1. cobalt disilicide, (111)-oriented slab, about 9 Å thick, with Ta for the outermost Si: PBE work function 3.71 eV
2. PtSeTe (11-20) (P3m1, #156), 9.8 Å film: PBE work function 4.74 eV
3. Si3GeSn2 (I-4m2): MACE-MPA-0 (machine-learned potential) (remark: without LO-TO splitting) maximum zone-center phonon frequency (no LO-TO splitting) 313 cm⁻¹
4. TaNbCN (R3m, #160), neutral N vacancy, 28-atom cell: PBEsol electronic density of states near the Fermi level (within about 0.4 eV) 0.323 states/eV per atom
5. ω-titanium (11-20), 11.4 Å film: LDA electronic density of states near the Fermi level (within about 0.2 eV) 1.505 states/eV per atom
6. TiSiC2 (P3m1, #156), neutral Si antisite on the Ti site (site 2 of 2), 32-atom cell, from the pure elements: PBEsol (remark: doubtful: it includes the strain energy of another functional's geometry) defect formation energy 0.29 eV
7. ScZnAlO4 (11-20) (R3m, #160), 4.9 Å film: LDA electron affinity (EA) 3.61 eV
8. HfSeTe (P3m1, #156), 2D sheet, 1 layer: vdW-DF-cx calculated band gap Eg 0.00 eV
9. Li2TaNbO6 (R3), neutral Nb-on-Ta antisite, 40-atom cell: PBEsol average outward breathing displacement of the defect's nearest neighbours -0.001 Å, largest atomic shift in the host crystal 0.026 Å
10. ZnAl3C3 (R3m, #160), neutral C vacancy (next to 3 Al and 3 Zn), 28-atom cell: PBEsol average outward breathing displacement of the defect's nearest neighbours 0.231 Å, largest atomic shift in the host crystal 0.241 Å
11. Y2ClF (11-20) (R3m, #160), 7.4 Å film: PBE mean NN distance 2.443 Å, slab thickness between the outermost nuclei 5.956 Å, minimum nearest-neighbour distance 2.132 Å
12. TaPO5 (100) (P4/nmm, #129), 6.5 Å film: PBEsol VBM depth below vacuum 8.02 eV
13. Zr2TaC2N (001) (I4/mmm, #139), 13.7 Å film: r2SCAN mean NN distance 2.195 Å, slab thickness between the outermost nuclei 11.26 Å, minimum nearest-neighbour distance 2.144 Å
14. ordered Hf0.4Ti0.6N (C2/m, #12): PBEsol electronic density of states near the Fermi level (within about 0.4 eV) 0.376 states/eV per atom
15. ordered Sc3Mg0.5Cd0.5C (Fm-3m, #225): SevenNet-l3i5 (machine-learned potential) GH 44.31 GPa, E_Hill 114.4 GPa, highest phonon frequency at q = 0 for the cell used in the calculation 525.2 cm⁻¹, mixing enthalpy with respect to Pm-3m Sc3CdC and Pm-3m Sc3MgC -4.855 meV atom⁻¹
16. ordered Mg0.5Zn0.5O (R3m, #160), Cu on the Zn site (site 2 of 2), 1 in 8: LDA a-axis lattice constant 3.191 Å, cell length c 31.16 Å, mean dopant–neighbour distance over the 4 closest atoms 1.958 Å, relative change in volume per atom -0.212 %
17. PdAu (110) (P4/nmm, #129), 8.1 Å film: PBE electronic density of states near the Fermi level (within about 0.2 eV) 1.027 states/eV per atom
18. VTaC2 (R-3m, #166): LDA electronic density of states near the Fermi level (within about 0.4 eV) 0.441 states/eV per atom
19. CoPdGe2 (100) (Pmn21, #31), 8.5 Å film: r2SCAN electronic density of states near the Fermi level (within about 0.2 eV) 0.559 states/eV per atom
20. ZnAl (R-3m), (11-20) surface, 4.3 Å film: PBE work function 4.48 eV
21. tantalum(IV) telluride (P63/mmc, #194), 2D sheet, 1 layer: PBE+D3(BJ) E_form -0.16 eV atom⁻¹
22. TaWMo2 (110) (Fm-3m, #225), 6.8 Å film: PBE surface energy γ 3.03 J m-2
23. InGaNAs (P3m1, #156), Sn on the As site (4-fold site), 1 in 8: PBE electronic density of states near the Fermi level (within about 0.4 eV) 0.137 states/eV per atom
24. BaNCSCl (010) (P21/m, #11), 6.9 Å film: HSE06@PBE calculated band gap Eg 4.97 eV
25. ordered Hf0.25Zr0.75Se2 (P-3m1, #164), 2D sheet, 3 layers: rev-vdW-DF2 VBM depth below vacuum 5.69 eV
26. MgIr2Si (110) (Fm-3m, #225), 6.3 Å film: r2SCAN surface energy γ 1.56 J m-2
27. sodium yttrium sulfide (11-20) (R-3m, #166), 6.0 Å film: optB88-vdW electron affinity (EA) 3.10 eV
28. orthorhombic germanium(II) selenide, 2D sheet, 4 layers: r2SCAN+rVV10 calculated direct band gap 1.083 eV; vs measured: GeSe (Pnma): smallest direct gap = 1.52 eV (nanostructure, 4 layers, diffuse reflectance)
29. ScRuGe (10-10) (P-62m, #189), 11.9 Å film: LDA work function 4.16 eV
30. Au2Ag (P-3m1, #164): r2SCAN average volume per atom 17.5 Å^3/atom
31. Ti5CN4 (010) (Immm, #71), 6.4 Å film: PBE work function 3.09 eV
32. iron platinum, (110)-oriented slab, about 11 Å thick ({100} on the underlying cubic axes), with Mn for the outermost Fe: PBEsol calculated band gap Eg 0.00 eV